DFT results

At the DFT (PBEsol) level, AlGaNP in R3m (at 10 GPa) shows a cell volume per atom of 14 Å3/atom.

At the DFT (PBEsol) level, rhombohedral Sb in R-3m (+2% biaxial strain in the (0001) plane) shows a cell volume per atom of 30 Å3/atom. Experimentally, unstrained Sb (R-3m) has a volume of 30.20 Å³/atom (diffraction).

According to DFT (PBEsol), Al$_{2}$AsGaSb$_{2}$ in Imm2 (at 6 GPa) has a cell volume per atom of 25 Å3/atom.

According to DFT-LDA, As$_{2}$Ga$_{3}$N in P3m1 has a cell volume per atom of 18 Å3/atom.

According to DFT (PBEsol), CeCu2SiGe in I4mm (+1.6% biaxial strain in the (100) plane) has a cell volume per atom of 17 Å3/atom.

At the MACE-MPA-0 (machine-learned potential) level, Cl$_{4}$Cs$_{2}$Pd in P4/mmm shows a cell volume per atom of 40 Å3/atom. As measured, Cl4Cs2Pd (P4/mmm) has a volume of 36.76 Å³/atom (diffraction).

According to DFT (PBEsol), Hf$_{2}$RuV in P4/mmm has a cell volume per atom of 17 Å3/atom.

According to DFT (PBE), BiCuS$_{3}$Sr in Cmcm has a cell volume per atom of 23 Å3/atom.

At the MACE-MPA-0 (machine-learned potential) level, CsSi in I4$_{1}$/acd (+0.75% biaxial strain in the (100) plane) shows a cell volume per atom of 40 Å3/atom. Experiment gives unstrained CsSi (P-43n) a volume of 38.53 Å³/atom (293 K, diffraction).

At the DFT (PBE) level, Rh$_{2}$Si$_{2}$Y in I4/mmm shows a cell volume per atom of 17 Å3/atom.

According to DFT-LDA, B$_{4}$CoFePt$_{2}$ in Pm (+0.8% biaxial strain in the (100) plane) has a cell volume per atom of 9 Å3/atom.

According to PET-MAD-S 1.6+D3(BJ) (machine-learned potential), Cd$_{2}$Mg$_{2}$S$_{3}$Se in Pmm2 has a cell volume per atom of 24 Å3/atom.

According to DFT (PBE), Sn3SiGe4 in P3m1 (+0.5% biaxial strain in the (0001) plane) has a cell volume per atom of 28 Å3/atom.

At the PET-MAD-S 1.6 (machine-learned potential) level, GeHfO$_{8}$SiZr in I-4 shows a cell volume per atom of 10 Å3/atom.

At the DFT (PBEsol) level, GeSi$_{2}$ in I-4m2 (+2% uniaxial strain along [001]) shows a cell volume per atom of 21 Å3/atom.

According to DFT (PBEsol), CK$_{6}$Se in P-6m2 has a cell volume per atom of 34 Å3/atom.